When α-WB in #141 is calculated with r2SCAN, the shear modulus G is 221 GPa and the Young's modulus (Y) is 551 GPa. Experimentally, WB (β, orthorhombic Bf CrB-type, Cmcm) has a Young's modulus of 608 GPa.

When La3Cr2N6 in #139 is calculated with PBEsol, the maximum on-site magnetic moment is 0.56 μ_B, the volume magnetization μ0M is 0.00 T, the Fermi-level spin polarization magnitude is 0.00 % and the energy change from FM to the most stable non-FM ordering is -20 meV per magnetic atom.

When GdTiO3 in Pnma is calculated with r2SCAN, the net spin moment is 1.20 μB per atom. Experiment gives it a saturation moment per atom of 1.216 μB (single crystal, 5 K, vibrating-sample magnetometry at 9 T).

When ZrB12 in #225 is calculated with r2SCAN, the net spin moment is 0.00 μB per atom.

We ran LDA on Sc2PtSi in #38 and found that its net spin moment is 0.00 μB per atom.

When Mg2Ge2SbP3 in C2 is calculated with HSE06, the atomic volume is 24.0 Å³ per atom.

We ran a search for hops corrected in HSE06 (with a learned potential, which alone relaxed some or all structures) on NaTbO2 in I41/amd (ion: Cu, by: interstitial, directions: 1) and found that its HSE06-calculated migration energy Em of Cu_i along the easiest route is 0.57 eV.

We ran r2SCAN on rutile SnO2 and found that its net spin moment is 0.00 μB per atom.

When the neutral point defect V_{Ag} in TlAgSe in #62 (silver-rich environment) is calculated with r2SCAN+rVV10, the defect formation energy is 0.50 eV.

When Ba2PN3 in #64 is calculated with r2SCAN, the net spin moment is 0.00 μB per atom.

When CaRu6P4 in #187 is calculated with r2SCAN, the E_form is -0.71 eV atom⁻¹.

We ran r2SCAN on Hf4CN in Imma and found that its net spin moment is 0.00 μB per atom.